## Pt5CuAl4 (P4/mmm)
DFT-PBEsol results
density: 13.54 g cm⁻³
⟨d_NN⟩: 2.612 Å
a-axis lattice constant: 3.171 Å
unit cell dimension c: 13.99 Å
mean first-shell distance at the Pt site: 2.737 Å

## Co1 F8 Mg2 Zn1 (#2)
DFT-PBEsol results
net magnetization: 0.2 μB/atom

## In3 Mn1 Sr1 (#221), ε_[001] = +2%, uniaxial
DFT-HSE06 results
largest local magnetic moment (spin contribution): 3.747 Bohr magnetons

## Fe4 Mn1 Pd4 Pt3 (#47)
optB88-vdW results
remark: not the ground state; doubtful: it includes the strain energy of another functional's geometry
heat of formation: -0.1 eV atom⁻¹

## CsCl-type CoSi
PBEsol+SOC results
density of states N(E) averaged over approximately E_F ± 0.2 eV: 0.901 states/eV per atom
largest local magnetic moment (spin contribution): 0.473 Bohr magnetons
maximum magnitude of the site-projected orbital moment: 0.012 Bohr magnetons

## Ga1 S1 Te1 Tl1 (#156), under biaxial strain of +3% in the (0001) plane
r2SCAN+D3(BJ) results
atomic volume: 30 A^3/atom

## Lu4 N1 O3 (#221), same cell size and shape as Sc4NO3
DFT-PBEsol results
computed band-gap energy: 0.0 eV

## ordered Ga0.8Al0.2P (#160), under biaxial strain of +2.4% in the (0001) plane
DFT-PBEsol results
hole effective mass (harmonic mean over directions): 0.228 m_0
strain energy per atom: 13.11 meV atom⁻¹
average in-plane normal stress (+ tensile, − compressive): 4.300 GPa

## 15R-ZnS (#160), under biaxial strain of +3% in the (0001) plane
Stillinger-Weber (force field) results
atomic volume: 20 A^3/atom
measured: unstrained ZnS (15-layer polytype, R3m): volume 19.85 Å³/atom (diffraction)

## Co2 Ni6 Pd1 (#12)
MACE-MPA-0 (machine-learned potential) results
bulk modulus: 208 GPa

## R-Nb2O5, under biaxial strain of +1.5% in the (100) plane
r2SCAN+rVV10 results
atomic volume: 14 A^3/atom
measured: unstrained Nb2O5 (C2/m): volume 14.64 Å³/atom (diffraction)

## C16H8Br2N2O2 (P21/c)
r2SCAN+rVV10 results
computed band-gap energy: 1.0 eV
measured: C16H8Br2N2O2 (P21/c): optical gap 1.7 eV (film, UV-vis absorption edge)

## C20H17ClN2O4 (#1), 3 GPa
HSE06+D3(BJ) results
computed smallest valence-to-conduction band gap at the same k-point: 3.916 eV

## Mg2 Mn1 N3 (#2)
DFT-r2SCAN results
hole effective mass (harmonic mean over directions): 2.294 m_0
largest local magnetic moment (spin contribution): 1.405 Bohr magnetons

## LaLuO3 (P3m1)
mBJ results
computed band-gap energy: 4.8 eV
measured: LaLuO3 (Pnma): optical gap 5.6 eV (at an unstated temperature, on a single crystal)

## Al4 C1 O4 (#36), strained +6.75% in shear between [010] and [100]
DFT-PBEsol results
effective mass of electrons: 0.38 m_0

## C18H4Cl4As4S4 (P-1)
SCAN+rVV10 results
computed smallest valence-to-conduction band gap at the same k-point: 1.030 eV

## Ca2 Co1 Cu1 O4 (#71), Immm site ordering, fraction of unlike pairs = 50%
r2SCAN+rVV10 results
density of states N(E) averaged over approximately E_F ± 0.4 eV: 0.322 states/eV per atom
spin polarization near E_F: -67.36 %
largest local magnetic moment (spin contribution): 2.603 Bohr magnetons

## Al2 Fe1 Mn3 V2 (#69)
optPBE-vdW results
remark: doubtful
heat of formation: -0.3 eV atom⁻¹

## KTlCa2Br6 (R3)
AM05 results
effective mass of electrons: 0.79 m_0

## Ga2 Se1 Te3 Zn1 (#5)
DFT-PBEsol results
energy relative to the P1 ordering with 50% unlike pairs: -0.873 meV atom⁻¹

## Fe1 O6 Sr2 Ta1 (#123), under biaxial strain of +2% in the (001) plane
PET-OMat-S (machine-learned potential) results
strain energy per atom: 10.56 meV atom⁻¹
average in-plane normal stress (+ tensile, − compressive): 6.269 GPa

## K4TaNb3N8 (P-4)
DFT-r2SCAN results
heat of formation: -1.1 eV atom⁻¹

## Co1 Ir2 Zn1 (#12), moments aligned in the same direction
BLYP results
remark: doubtful
atomic volume: 14 A^3/atom